DFT results

## CuRb2Br3Cl (#38)
DFT-r2SCAN results
remark: not the ground state
magnetic moment: 0.1 μ_B/atom

## NdTeF (#67)
PBEsol+U results
magnetic moment: 0.0 μ_B/atom

## LuCo2 (I41/amd)
DFT-r2SCAN results
magnetic moment: 0.7 μ_B/atom

## MnPt (#123), ε_[001] = -0.8%, uniaxial
MVS results
magnetic moment: 0.0 μ_B/atom

## AuCo2Fe2Ti (#44), +2% biaxial strain parallel to (001), zero out-of-plane strain
rev-vdW-DF2 results
remark: doubtful
magnetic moment: 1.1 μ_B/atom

## FeIr7 (Fm-3m)
BEEF-vdW results
remark: not the ground state
magnetic moment: 0.5 μ_B/atom

## AuRh (#141)
DFT-HSE06 results
magnetic moment: 0.6 μ_B/atom

## CoCu (Pm-3m)
WC results
magnetic moment: 0.7 μ_B/atom

## Co3Au4 (#139)
DFT-PBEsol results
magnetic moment: 0.7 μ_B/atom

## GdSiO (C2/m), +2% uniaxial strain along [11-20]
DFT-r2SCAN results
magnetic moment: 0.0 μ_B/atom

## VSe2 (R3m), at 3 GPa
HSE06+D3(BJ) results
magnetic moment: 0.3 μ_B/atom

## MnRu2Bi (Immm)
DFT-PBEsol results
magnetic moment: 1.0 μ_B/atom

## Mn3FeRu2Ni3Ga3 (Imm2)
DFT-PBEsol results
magnetic moment: 1.0 μ_B/atom

## RuMnTiHf (#99)
DFT-r2SCAN results
magnetic moment: 0.2 μ_B/atom

## CoTi2 (#139), at 4 GPa
DFT-PBEsol results
magnetic moment: 0.1 μ_B/atom

## CoFeTaSi (#216)
PBEsol+SOC results
magnetic moment: 0.5 μ_B/atom

## AlNiRuMn (#216)
DFT-HSE06 results
magnetic moment: 1.1 μ_B/atom

## Mn3Pb (P63/mmc)
DFT-r2SCAN results
magnetic moment: 3.0 μ_B/atom

## manganese disulfide (#164)
DFT (LDA) results
magnetic moment: 0.7 μ_B/atom

## GaMoO3 (#11)
DFT (LDA) results
remark: not the ground state
magnetic moment: 0.0 μ_B/atom

## Mg2MnRuAl2 (Cmmm)
DFT-HSE06 results
magnetic moment: 0.6 μ_B/atom

## α-NaFeO2 (R-3m)
LDA+U results
remark: not the ground state
magnetic moment: 1.2 μ_B/atom
experiment: saturation moment per atom 1.25 μB (in a saturating field, pulsed-field magnetization to 25 T)

## MoNbSe3Te (#156)
r²SCAN+rVV10+SOC results
remark: doubtful: a missing or small moment may come from starting with too little spin, or none
magnetic moment: 0.0 μ_B/atom

## Cu3Au-type NiPt3
DFT-PBEsol results
remark: doubtful
magnetic moment: 0.3 μ_B/atom